KZnSb (space group P6₃/mmc) by DFT (r2SCAN) → lattice thermal conductivity along the a axis at room temperature from the Boltzmann transport equation with r2SCAN 3.87 W m-1 K-1, BTE-calculated b-direction phonon thermal conductivity κ_ph at room temperature in r2SCAN 3.87 W m-1 K-1, r2SCAN BTE lattice thermal conductivity along c at room temperature 0.93 W m-1 K-1, phonon mean-free-path at a normalised accumulated thermal conductivity of 0.5 at room temperature (Peierls–Boltzmann equation, r²SCAN) 22.7 nm, lattice contribution to the thermal conductivity at room temperature (directional average, single isotope per element, r2SCAN + BTE) 2.93 W m-1 K-1, τ_4ph⁻¹/τ_tot⁻¹ for heat-carrying modes (r2SCAN-BTE, T = 300 K) 17.0 %
Ti₃GeO₈ (space group C222) by DFT (r2SCAN) → lattice thermal conductivity along the a axis at room temperature from the Boltzmann transport equation with r2SCAN 12.90 W m-1 K-1, BTE-calculated b-direction phonon thermal conductivity κ_ph at room temperature in r2SCAN 8.84 W m-1 K-1, r2SCAN BTE lattice thermal conductivity along c at room temperature 12.79 W m-1 K-1, phonon mean-free-path at a normalised accumulated thermal conductivity of 0.5 at room temperature (Peierls–Boltzmann equation, r²SCAN) 41.1 nm, lattice contribution to the thermal conductivity at room temperature (directional average, single isotope per element, r2SCAN + BTE) 11.58 W m-1 K-1, τ_4ph⁻¹/τ_tot⁻¹ for heat-carrying modes (r2SCAN-BTE, T = 300 K) 6.0 %
In₄GeSe₄ (space group Pa3̄) by DFT (r2SCAN) → lattice thermal conductivity along the a axis at room temperature from the Boltzmann transport equation with r2SCAN 2.85 W m-1 K-1, BTE-calculated b-direction phonon thermal conductivity κ_ph at room temperature in r2SCAN 2.85 W m-1 K-1, r2SCAN BTE lattice thermal conductivity along c at room temperature 2.85 W m-1 K-1, phonon mean-free-path at a normalised accumulated thermal conductivity of 0.5 at room temperature (Peierls–Boltzmann equation, r²SCAN) 159.9 nm, lattice contribution to the thermal conductivity at room temperature (directional average, single isotope per element, r2SCAN + BTE) 2.87 W m-1 K-1, τ_4ph⁻¹/τ_tot⁻¹ for heat-carrying modes (r2SCAN-BTE, T = 300 K) 6.4 %
CuGeAsSe (space group R3m) by r2SCAN+rVV10 (remark: without scattering by electrons; metallic, and in good metals electrons carry most of the heat; the lattice part leaves out scattering by electrons, so may be too high) → lattice thermal conductivity along the a axis at room temperature from the Boltzmann transport equation with r2SCAN 16.07 W m-1 K-1, BTE-calculated b-direction phonon thermal conductivity κ_ph at room temperature in r2SCAN 16.07 W m-1 K-1, r2SCAN BTE lattice thermal conductivity along c at room temperature 12.75 W m-1 K-1, lattice contribution to the thermal conductivity at room temperature (directional average, single isotope per element, r2SCAN + BTE) 15.35 W m-1 K-1, phonon thermal conductivity κ_ph in the direction where it is highest, from the Boltzmann equation with r2SCAN at room temperature 16.07 W m-1 K-1
NdTaO₄ (space group P2₁/c) by DFT (r2SCAN) → lattice thermal conductivity along the a axis at room temperature from the Boltzmann transport equation with r2SCAN 1.95 W m-1 K-1, BTE-calculated b-direction phonon thermal conductivity κ_ph at room temperature in r2SCAN 3.23 W m-1 K-1, r2SCAN BTE lattice thermal conductivity along c at room temperature 4.37 W m-1 K-1, phonon mean-free-path at a normalised accumulated thermal conductivity of 0.5 at room temperature (Peierls–Boltzmann equation, r²SCAN) 11.8 nm, lattice contribution to the thermal conductivity at room temperature (directional average, single isotope per element, r2SCAN + BTE) 3.20 W m-1 K-1, τ_4ph⁻¹/τ_tot⁻¹ for heat-carrying modes (r2SCAN-BTE, T = 300 K) 10.2 %
In₂SbAs (space group I4̄2d) by r2SCAN+rVV10 (remark: without scattering by electrons) → lattice thermal conductivity along the a axis at room temperature from the Boltzmann transport equation with r2SCAN 12.74 W m-1 K-1, BTE-calculated b-direction phonon thermal conductivity κ_ph at room temperature in r2SCAN 12.74 W m-1 K-1, r2SCAN BTE lattice thermal conductivity along c at room temperature 12.05 W m-1 K-1, lattice contribution to the thermal conductivity at room temperature (directional average, single isotope per element, r2SCAN + BTE) 12.53 W m-1 K-1, phonon thermal conductivity κ_ph in the direction where it is highest, from the Boltzmann equation with r2SCAN at room temperature 12.74 W m-1 K-1
SrPdTeO₆ (space group P312) by r2SCAN+rVV10 → lattice thermal conductivity along the a axis at room temperature from the Boltzmann transport equation with r2SCAN 12.34 W m-1 K-1, BTE-calculated b-direction phonon thermal conductivity κ_ph at room temperature in r2SCAN 12.34 W m-1 K-1, r2SCAN BTE lattice thermal conductivity along c at room temperature 5.05 W m-1 K-1, phonon mean-free-path at a normalised accumulated thermal conductivity of 0.5 at room temperature (Peierls–Boltzmann equation, r²SCAN) 34.4 nm, lattice contribution to the thermal conductivity at room temperature (directional average, single isotope per element, r2SCAN + BTE) 10.06 W m-1 K-1, τ_4ph⁻¹/τ_tot⁻¹ for heat-carrying modes (r2SCAN-BTE, T = 300 K) 4.0 %
InGeSe (space group R3̄m) by r2SCAN+rVV10 → lattice thermal conductivity along the a axis at room temperature from the Boltzmann transport equation with r2SCAN 16.17 W m-1 K-1, BTE-calculated b-direction phonon thermal conductivity κ_ph at room temperature in r2SCAN 16.17 W m-1 K-1, r2SCAN BTE lattice thermal conductivity along c at room temperature 1.90 W m-1 K-1, phonon mean-free-path at a normalised accumulated thermal conductivity of 0.5 at room temperature (Peierls–Boltzmann equation, r²SCAN) 92.9 nm, lattice contribution to the thermal conductivity at room temperature (directional average, single isotope per element, r2SCAN + BTE) 11.93 W m-1 K-1, τ_4ph⁻¹/τ_tot⁻¹ for heat-carrying modes (r2SCAN-BTE, T = 300 K) 13.0 %
Ga₂SiSe (space group I4̄2d) by DFT (r2SCAN) → lattice thermal conductivity along the a axis at room temperature from the Boltzmann transport equation with r2SCAN 11.82 W m-1 K-1, BTE-calculated b-direction phonon thermal conductivity κ_ph at room temperature in r2SCAN 11.82 W m-1 K-1, r2SCAN BTE lattice thermal conductivity along c at room temperature 10.74 W m-1 K-1, phonon mean-free-path at a normalised accumulated thermal conductivity of 0.5 at room temperature (Peierls–Boltzmann equation, r²SCAN) 114.2 nm, lattice contribution to the thermal conductivity at room temperature (directional average, single isotope per element, r2SCAN + BTE) 11.74 W m-1 K-1, τ_4ph⁻¹/τ_tot⁻¹ for heat-carrying modes (r2SCAN-BTE, T = 300 K) 9.1 %
Sr₄SeS₃ (space group C2/m) by DFT (r2SCAN) → lattice thermal conductivity along the a axis at room temperature from the Boltzmann transport equation with r2SCAN 6.60 W m-1 K-1, BTE-calculated b-direction phonon thermal conductivity κ_ph at room temperature in r2SCAN 7.14 W m-1 K-1, r2SCAN BTE lattice thermal conductivity along c at room temperature 5.84 W m-1 K-1, phonon mean-free-path at a normalised accumulated thermal conductivity of 0.5 at room temperature (Peierls–Boltzmann equation, r²SCAN) 45.5 nm, lattice contribution to the thermal conductivity at room temperature (directional average, single isotope per element, r2SCAN + BTE) 6.59 W m-1 K-1, τ_4ph⁻¹/τ_tot⁻¹ for heat-carrying modes (r2SCAN-BTE, T = 300 K) 7.2 %
Cu₂MgSnTe₄ (space group I4̄2m) by r2SCAN+rVV10 → lattice thermal conductivity along the a axis at room temperature from the Boltzmann transport equation with r2SCAN 6.46 W m-1 K-1, BTE-calculated b-direction phonon thermal conductivity κ_ph at room temperature in r2SCAN 6.46 W m-1 K-1, r2SCAN BTE lattice thermal conductivity along c at room temperature 5.08 W m-1 K-1, phonon mean-free-path at a normalised accumulated thermal conductivity of 0.5 at room temperature (Peierls–Boltzmann equation, r²SCAN) 109.2 nm, lattice contribution to the thermal conductivity at room temperature (directional average, single isotope per element, r2SCAN + BTE) 6.11 W m-1 K-1, τ_4ph⁻¹/τ_tot⁻¹ for heat-carrying modes (r2SCAN-BTE, T = 300 K) 18.0 %
MgAl₂O₄ spinel (space group Fd3̄m) by DFT (r2SCAN) → lattice thermal conductivity along the a axis at room temperature from the Boltzmann transport equation with r2SCAN 35.73 W m-1 K-1, BTE-calculated b-direction phonon thermal conductivity κ_ph at room temperature in r2SCAN 35.73 W m-1 K-1, r2SCAN BTE lattice thermal conductivity along c at room temperature 35.73 W m-1 K-1, phonon mean-free-path at a normalised accumulated thermal conductivity of 0.5 at room temperature (Peierls–Boltzmann equation, r²SCAN) 87.5 nm, lattice contribution to the thermal conductivity at room temperature (directional average, single isotope per element, r2SCAN + BTE) 36.30 W m-1 K-1, τ_4ph⁻¹/τ_tot⁻¹ for heat-carrying modes (r2SCAN-BTE, T = 300 K) 3.0 % [observed: thermal conductivity 15.1 W/(m K) (spinel, ceramic), thermal conductivity 15 W/(m K) (ceramic)]
orthorhombic GdScO₃ by DFT (r2SCAN) (remark: without scattering by spins) → lattice thermal conductivity along the a axis at room temperature from the Boltzmann transport equation with r2SCAN 4.02 W m-1 K-1, BTE-calculated b-direction phonon thermal conductivity κ_ph at room temperature in r2SCAN 3.59 W m-1 K-1, r2SCAN BTE lattice thermal conductivity along c at room temperature 4.25 W m-1 K-1, lattice contribution to the thermal conductivity at room temperature (directional average, single isotope per element, r2SCAN + BTE) 3.98 W m-1 K-1, phonon thermal conductivity κ_ph in the direction where it is highest, from the Boltzmann equation with r2SCAN at room temperature 4.25 W m-1 K-1 [observed: thermal conductivity 3.5 W/(m K) (350 K, 3-omega)]
NaInSn₂ (space group P2₁2₁2₁) by r2SCAN+rVV10 → lattice thermal conductivity along the a axis at room temperature from the Boltzmann transport equation with r2SCAN 1.08 W m-1 K-1, BTE-calculated b-direction phonon thermal conductivity κ_ph at room temperature in r2SCAN 0.78 W m-1 K-1, r2SCAN BTE lattice thermal conductivity along c at room temperature 0.81 W m-1 K-1, phonon mean-free-path at a normalised accumulated thermal conductivity of 0.5 at room temperature (Peierls–Boltzmann equation, r²SCAN) 25.9 nm, lattice contribution to the thermal conductivity at room temperature (directional average, single isotope per element, r2SCAN + BTE) 0.89 W m-1 K-1, τ_4ph⁻¹/τ_tot⁻¹ for heat-carrying modes (r2SCAN-BTE, T = 300 K) 12.0 %
SrCrO₄ (space group P2₁/c) by DFT (r2SCAN) → lattice thermal conductivity along the a axis at room temperature from the Boltzmann transport equation with r2SCAN 1.58 W m-1 K-1, BTE-calculated b-direction phonon thermal conductivity κ_ph at room temperature in r2SCAN 1.44 W m-1 K-1, r2SCAN BTE lattice thermal conductivity along c at room temperature 1.52 W m-1 K-1, phonon mean-free-path at a normalised accumulated thermal conductivity of 0.5 at room temperature (Peierls–Boltzmann equation, r²SCAN) 7.8 nm, lattice contribution to the thermal conductivity at room temperature (directional average, single isotope per element, r2SCAN + BTE) 1.45 W m-1 K-1, τ_4ph⁻¹/τ_tot⁻¹ for heat-carrying modes (r2SCAN-BTE, T = 300 K) 20.0 %
AlSiSe3 (space group P-31m) by r2SCAN+D4 → lattice thermal conductivity along the a axis at room temperature from the Boltzmann transport equation with r2SCAN 10.86 W m-1 K-1, BTE-calculated b-direction phonon thermal conductivity κ_ph at room temperature in r2SCAN 10.86 W m-1 K-1, r2SCAN BTE lattice thermal conductivity along c at room temperature 1.31 W m-1 K-1, τ_4ph⁻¹/τ_tot⁻¹ for heat-carrying modes (r2SCAN-BTE, T = 300 K) 3.9 %, phonon mean-free-path at a normalised accumulated thermal conductivity of 0.5 at room temperature (Peierls–Boltzmann equation, r²SCAN) 55.9 nm, lattice contribution to the thermal conductivity at room temperature (directional average, single isotope per element, r2SCAN + BTE) 7.87 W m-1 K-1
HfS₃ (space group P2₁/m) by r2SCAN+D4 → lattice thermal conductivity along the a axis at room temperature from the Boltzmann transport equation with r2SCAN 11.09 W m-1 K-1, BTE-calculated b-direction phonon thermal conductivity κ_ph at room temperature in r2SCAN 25.14 W m-1 K-1, r2SCAN BTE lattice thermal conductivity along c at room temperature 1.46 W m-1 K-1, τ_4ph⁻¹/τ_tot⁻¹ for heat-carrying modes (r2SCAN-BTE, T = 300 K) 8.4 %, phonon mean-free-path at a normalised accumulated thermal conductivity of 0.5 at room temperature (Peierls–Boltzmann equation, r²SCAN) 107.4 nm, lattice contribution to the thermal conductivity at room temperature (directional average, single isotope per element, r2SCAN + BTE) 12.62 W m-1 K-1
Ta3O2 (space group Aem2) by DFT (r2SCAN) (remark: without scattering by electrons; metallic, and in good metals electrons carry most of the heat; the lattice part leaves out scattering by electrons, so may be too high) → lattice thermal conductivity along the a axis at room temperature from the Boltzmann transport equation with r2SCAN 9.23 W m-1 K-1, BTE-calculated b-direction phonon thermal conductivity κ_ph at room temperature in r2SCAN 7.83 W m-1 K-1, r2SCAN BTE lattice thermal conductivity along c at room temperature 13.66 W m-1 K-1, lattice contribution to the thermal conductivity at room temperature (directional average, single isotope per element, r2SCAN + BTE) 10.24 W m-1 K-1, phonon thermal conductivity κ_ph in the direction where it is highest, from the Boltzmann equation with r2SCAN at room temperature 13.66 W m-1 K-1
AlRuO4 (space group P21/c) by DFT (r2SCAN) (remark: without scattering by spins) → lattice thermal conductivity along the a axis at room temperature from the Boltzmann transport equation with r2SCAN 24.39 W m-1 K-1, BTE-calculated b-direction phonon thermal conductivity κ_ph at room temperature in r2SCAN 23.36 W m-1 K-1, r2SCAN BTE lattice thermal conductivity along c at room temperature 28.90 W m-1 K-1, lattice contribution to the thermal conductivity at room temperature (directional average, single isotope per element, r2SCAN + BTE) 27.07 W m-1 K-1, phonon thermal conductivity κ_ph in the direction where it is highest, from the Boltzmann equation with r2SCAN at room temperature 31.68 W m-1 K-1
Na2PtSe2 (space group Cmc21) by r2SCAN+rVV10 → lattice thermal conductivity along the a axis at room temperature from the Boltzmann transport equation with r2SCAN 4.84 W m-1 K-1, BTE-calculated b-direction phonon thermal conductivity κ_ph at room temperature in r2SCAN 0.96 W m-1 K-1, r2SCAN BTE lattice thermal conductivity along c at room temperature 0.82 W m-1 K-1, phonon mean-free-path at a normalised accumulated thermal conductivity of 0.5 at room temperature (Peierls–Boltzmann equation, r²SCAN) 12.3 nm, lattice contribution to the thermal conductivity at room temperature (directional average, single isotope per element, r2SCAN + BTE) 2.22 W m-1 K-1, τ_4ph⁻¹/τ_tot⁻¹ for heat-carrying modes (r2SCAN-BTE, T = 300 K) 13.1 %
Hf₆ON (space group R3̄) by DFT (r2SCAN) (remark: without scattering by electrons; metallic, and in good metals electrons carry most of the heat; the lattice part leaves out scattering by electrons, so may be too high) → lattice thermal conductivity along the a axis at room temperature from the Boltzmann transport equation with r2SCAN 13.11 W m-1 K-1, BTE-calculated b-direction phonon thermal conductivity κ_ph at room temperature in r2SCAN 13.11 W m-1 K-1, r2SCAN BTE lattice thermal conductivity along c at room temperature 15.33 W m-1 K-1, lattice contribution to the thermal conductivity at room temperature (directional average, single isotope per element, r2SCAN + BTE) 14.36 W m-1 K-1, phonon thermal conductivity κ_ph in the direction where it is highest, from the Boltzmann equation with r2SCAN at room temperature 15.33 W m-1 K-1
GaAlSb₂ (space group R3m) by DFT (r2SCAN) → lattice thermal conductivity along the a axis at room temperature from the Boltzmann transport equation with r2SCAN 42.22 W m-1 K-1, BTE-calculated b-direction phonon thermal conductivity κ_ph at room temperature in r2SCAN 42.22 W m-1 K-1, r2SCAN BTE lattice thermal conductivity along c at room temperature 38.74 W m-1 K-1, phonon mean-free-path at a normalised accumulated thermal conductivity of 0.5 at room temperature (Peierls–Boltzmann equation, r²SCAN) 855.8 nm, lattice contribution to the thermal conductivity at room temperature (directional average, single isotope per element, r2SCAN + BTE) 41.97 W m-1 K-1, τ_4ph⁻¹/τ_tot⁻¹ for heat-carrying modes (r2SCAN-BTE, T = 300 K) 16.7 %
Sc₄Ti₃O₁₂ (space group P1̄) by DFT (r2SCAN) → lattice thermal conductivity along the a axis at room temperature from the Boltzmann transport equation with r2SCAN 3.05 W m-1 K-1, BTE-calculated b-direction phonon thermal conductivity κ_ph at room temperature in r2SCAN 3.72 W m-1 K-1, r2SCAN BTE lattice thermal conductivity along c at room temperature 3.32 W m-1 K-1, phonon mean-free-path at a normalised accumulated thermal conductivity of 0.5 at room temperature (Peierls–Boltzmann equation, r²SCAN) 14.2 nm, lattice contribution to the thermal conductivity at room temperature (directional average, single isotope per element, r2SCAN + BTE) 3.42 W m-1 K-1, τ_4ph⁻¹/τ_tot⁻¹ for heat-carrying modes (r2SCAN-BTE, T = 300 K) 13.2 %
Mo3Zn3N (space group Fd-3m) by DFT (r2SCAN) (remark: without scattering by electrons; metallic, and in good metals electrons carry most of the heat; the lattice part leaves out scattering by electrons, so may be too high) → lattice thermal conductivity along the a axis at room temperature from the Boltzmann transport equation with r2SCAN 8.92 W m-1 K-1, BTE-calculated b-direction phonon thermal conductivity κ_ph at room temperature in r2SCAN 8.92 W m-1 K-1, r2SCAN BTE lattice thermal conductivity along c at room temperature 8.92 W m-1 K-1, lattice contribution to the thermal conductivity at room temperature (directional average, single isotope per element, r2SCAN + BTE) 10.74 W m-1 K-1, phonon thermal conductivity κ_ph in the direction where it is highest, from the Boltzmann equation with r2SCAN at room temperature 8.92 W m-1 K-1
monoclinic Ga₂S₃ by DFT (r2SCAN) → lattice thermal conductivity along the a axis at room temperature from the Boltzmann transport equation with r2SCAN 7.95 W m-1 K-1, BTE-calculated b-direction phonon thermal conductivity κ_ph at room temperature in r2SCAN 6.38 W m-1 K-1, r2SCAN BTE lattice thermal conductivity along c at room temperature 10.74 W m-1 K-1, phonon mean-free-path at a normalised accumulated thermal conductivity of 0.5 at room temperature (Peierls–Boltzmann equation, r²SCAN) 99.9 nm, lattice contribution to the thermal conductivity at room temperature (directional average, single isotope per element, r2SCAN + BTE) 8.04 W m-1 K-1, τ_4ph⁻¹/τ_tot⁻¹ for heat-carrying modes (r2SCAN-BTE, T = 300 K) 11.0 %
wurtz-stannite Cu₂CdSiS₄ by DFT (r2SCAN) → lattice thermal conductivity along the a axis at room temperature from the Boltzmann transport equation with r2SCAN 4.33 W m-1 K-1, BTE-calculated b-direction phonon thermal conductivity κ_ph at room temperature in r2SCAN 3.36 W m-1 K-1, r2SCAN BTE lattice thermal conductivity along c at room temperature 4.34 W m-1 K-1, phonon mean-free-path at a normalised accumulated thermal conductivity of 0.5 at room temperature (Peierls–Boltzmann equation, r²SCAN) 142.6 nm, lattice contribution to the thermal conductivity at room temperature (directional average, single isotope per element, r2SCAN + BTE) 4.05 W m-1 K-1, τ_4ph⁻¹/τ_tot⁻¹ for heat-carrying modes (r2SCAN-BTE, T = 300 K) 14.0 %
shirokshinite (KNaMg₂Si₄O₁₀F₂) by DFT (r2SCAN) → lattice thermal conductivity along the a axis at room temperature from the Boltzmann transport equation with r2SCAN 11.71 W m-1 K-1, BTE-calculated b-direction phonon thermal conductivity κ_ph at room temperature in r2SCAN 11.44 W m-1 K-1, r2SCAN BTE lattice thermal conductivity along c at room temperature 1.34 W m-1 K-1, phonon mean-free-path at a normalised accumulated thermal conductivity of 0.5 at room temperature (Peierls–Boltzmann equation, r²SCAN) 9.7 nm, lattice contribution to the thermal conductivity at room temperature (directional average, single isotope per element, r2SCAN + BTE) 8.07 W m-1 K-1, τ_4ph⁻¹/τ_tot⁻¹ for heat-carrying modes (r2SCAN-BTE, T = 300 K) 15.2 %
SrTi(BO₃)₂ (space group R3̄) by DFT (r2SCAN) → lattice thermal conductivity along the a axis at room temperature from the Boltzmann transport equation with r2SCAN 6.56 W m-1 K-1, BTE-calculated b-direction phonon thermal conductivity κ_ph at room temperature in r2SCAN 6.56 W m-1 K-1, r2SCAN BTE lattice thermal conductivity along c at room temperature 3.40 W m-1 K-1, phonon mean-free-path at a normalised accumulated thermal conductivity of 0.5 at room temperature (Peierls–Boltzmann equation, r²SCAN) 19.3 nm, lattice contribution to the thermal conductivity at room temperature (directional average, single isotope per element, r2SCAN + BTE) 5.56 W m-1 K-1, τ_4ph⁻¹/τ_tot⁻¹ for heat-carrying modes (r2SCAN-BTE, T = 300 K) 7.5 %
GaAlO₃ (space group Pna2₁) by DFT (r2SCAN) → lattice thermal conductivity along the a axis at room temperature from the Boltzmann transport equation with r2SCAN 4.85 W m-1 K-1, BTE-calculated b-direction phonon thermal conductivity κ_ph at room temperature in r2SCAN 3.95 W m-1 K-1, r2SCAN BTE lattice thermal conductivity along c at room temperature 4.08 W m-1 K-1, phonon mean-free-path at a normalised accumulated thermal conductivity of 0.5 at room temperature (Peierls–Boltzmann equation, r²SCAN) 29.6 nm, lattice contribution to the thermal conductivity at room temperature (directional average, single isotope per element, r2SCAN + BTE) 4.34 W m-1 K-1, τ_4ph⁻¹/τ_tot⁻¹ for heat-carrying modes (r2SCAN-BTE, T = 300 K) 10.7 %
Mg2ZnTe3 (space group Cc) by r2SCAN+rVV10 → lattice thermal conductivity along the a axis at room temperature from the Boltzmann transport equation with r2SCAN 10.43 W m-1 K-1, BTE-calculated b-direction phonon thermal conductivity κ_ph at room temperature in r2SCAN 9.45 W m-1 K-1, r2SCAN BTE lattice thermal conductivity along c at room temperature 10.33 W m-1 K-1, phonon mean-free-path at a normalised accumulated thermal conductivity of 0.5 at room temperature (Peierls–Boltzmann equation, r²SCAN) 253.8 nm, lattice contribution to the thermal conductivity at room temperature (directional average, single isotope per element, r2SCAN + BTE) 10.26 W m-1 K-1, τ_4ph⁻¹/τ_tot⁻¹ for heat-carrying modes (r2SCAN-BTE, T = 300 K) 17.9 %
Li2CaGeO4 (space group I-42m) by r2SCAN+rVV10 → lattice thermal conductivity along the a axis at room temperature from the Boltzmann transport equation with r2SCAN 10.08 W m-1 K-1, BTE-calculated b-direction phonon thermal conductivity κ_ph at room temperature in r2SCAN 10.08 W m-1 K-1, r2SCAN BTE lattice thermal conductivity along c at room temperature 6.66 W m-1 K-1, phonon mean-free-path at a normalised accumulated thermal conductivity of 0.5 at room temperature (Peierls–Boltzmann equation, r²SCAN) 22.5 nm, lattice contribution to the thermal conductivity at room temperature (directional average, single isotope per element, r2SCAN + BTE) 9.15 W m-1 K-1, τ_4ph⁻¹/τ_tot⁻¹ for heat-carrying modes (r2SCAN-BTE, T = 300 K) 10.5 %
MgBeGe2P4 (space group I-4) by DFT (r2SCAN) → lattice thermal conductivity along the a axis at room temperature from the Boltzmann transport equation with r2SCAN 28.52 W m-1 K-1, BTE-calculated b-direction phonon thermal conductivity κ_ph at room temperature in r2SCAN 28.52 W m-1 K-1, r2SCAN BTE lattice thermal conductivity along c at room temperature 28.42 W m-1 K-1, phonon mean-free-path at a normalised accumulated thermal conductivity of 0.5 at room temperature (Peierls–Boltzmann equation, r²SCAN) 230.3 nm, lattice contribution to the thermal conductivity at room temperature (directional average, single isotope per element, r2SCAN + BTE) 30.88 W m-1 K-1, τ_4ph⁻¹/τ_tot⁻¹ for heat-carrying modes (r2SCAN-BTE, T = 300 K) 5.6 %